Calculated properties

Crystal & Symmetry & Theory & Elastic stiffness constant C$_{33}$ [GPa] & Elastic stiffness constant C$_{44}$ [GPa] & Elastic stiffness constant C$_{66}$ [GPa] & experiment \\
\hline
PbFCl-type barium chloride fluoride & - & DFT-LDA & 77.1 & 22.5 & 28.8 & C33 65.6 GPa (sound velocities), C44 20.4 GPa (sound velocities), C66 23.8 GPa (sound velocities) \\
cerium osmium phosphide (CeOs$_4$P$_{12}$) & Im$\bar{3}$ & BEEF-vdW & 332 & 118 & 118 & - \\
BaMnF$_4$ (barium manganese fluoride) & Cmc2$_1$ & r2SCAN0 & 74.1 & 23.1 & 24.4 & - \\
C49 zirconium disilicide & - & vdW-DF2 & 228 & 78.1 & 81.1 & - \\
spodumene (AlLiSi$_2$O$_6$) & - & B3LYP & 270 & 101 & 63.5 & - \\
Ca(OH)2 & P-3m1 & PBE+D3 & 51.4 & 13.2 & 36.2 & C33 33.6 GPa (portlandite, single crystal, Brillouin spectroscopy), C44 12 GPa (single crystal, Brillouin scattering), C66 35 GPa (single crystal, Brillouin scattering) \\
spinel-type mercuric potassium cyanide & - & vdW-DF-cx & 20.3 & 2.3 & 2.3 & - \\
BaMgF$_4$ (barium magnesium fluoride) & Cmc2$_1$ & HSE06 hybrid DFT & 99.5 & 22.0 & 30.9 & - \\
scheelite-type barium tungstate & I4$_1$/a & PBE+U & 76.7 & 24.9 & 30.2 & - \\
GdVO$_4$ (gadolinium vanadate) & I4$_1$/amd & revPBE & 269 & 40.4 & 15.8 & - \\
NaLiHSiB3O8 & P21/c & BEEF-vdW & 129 & 30.8 & 28.2 & - \\
zinc-blende GaP & F-43m & OFR2 & 141 & 69.2 & 69.2 & C44 71.6 GPa (293 K) \\